crystal	space group	case	lab value	functional	result
BaAl4Se7	Pc, monoclinic	-	-	HSEsol	formation energy per atom -1.3 eV atom⁻¹
Cs3In2Sb3	Cmcm	-	-	r2SCAN+rVV10	net magnetization 0.0 Bohr magnetons per atom
WSeS	Pm, monoclinic	-	WSeS (P3m1): optical gap = 1.84 eV (film, 1 layer, photoluminescence band centre)	r2SCAN+rVV10	calculated E_g 1.2 eV
Li2BeSiO4	P21/c, monoclinic	-	-	r²SCAN	net magnetization 0.0 Bohr magnetons per atom
RbBiO3	Pm-3m, cubic	compare: structure	-	RPBE	volume calculated with the RPBE functional 16.80 Å^3/atom; ΔE_f (RPBE) -0.850 eV atom⁻¹
Na2PrAsSeS3(001) surface	P21, monoclinic	-	-	r2SCAN+rVV10	E_surf 0.5 J/m²
KNiO2	Pbca, orthorhombic	-	-	r2SCAN+U	ρ 3.63 g/cm^3; energy above the lowest-energy combination of other phases 65 meV atom⁻¹
Al2Ti3Si2O13	P312	-	-	r²SCAN	net magnetization 0.0 Bohr magnetons per atom
SnB4S7	Pmn21, orthorhombic	-	-	DD-RSH-CAM with spin-orbit coupling	calculated E_g 3.2 eV
V2WO8	P21/c, monoclinic	temperature: 300	-	Boltzmann equation in r2SCAN+U	orientation-averaged phonon thermal conductivity at room temperature from r²SCAN+U Boltzmann transport calculations 2.11 W m⁻¹ K⁻¹; lattice thermal conductivity along the least conductive direction at room temperature (BTE, r2SCAN+U) 1.53 W m⁻¹ K⁻¹; ratio of maximum to minimum directional lattice thermal conductivity at room temperature from the Boltzmann transport equation with r2SCAN+U 1.60; mean fractional phonon linewidth ⟨Γ/ω⟩ at room temperature from r²SCAN+U 3.6 %; proportion of κ_lat carried by intermode tunnelling at room temperature calculated with r2SCAN+U 36 %
ScSbO4	P2/c, monoclinic	-	-	Boltzmann equation in r2SCAN	Wigner coherence term as a fraction of the total lattice thermal conductivity at room temperature (r2SCAN, Boltzmann transport) 2.08 %; r2SCAN Boltzmann-transport lattice thermal conductivity anisotropy (highest/lowest direction) at room temperature 1.25; lattice contribution to the thermal conductivity along the least conducting axis at room temperature, calculated by solving the BTE with the r²SCAN functional 14.47 W m⁻¹ K⁻¹; mean ratio of phonon line width to phonon frequency at room temperature (DFT-BTE, r2SCAN) 1.03 %; BTE-calculated mean phonon thermal conductivity κ_ph at room temperature using the r²SCAN functional 15.90 W m⁻¹ K⁻¹
ZnAl3(211) surface	Pm-3m, cubic	-	-	r²SCAN	E_surf 1.0 J/m²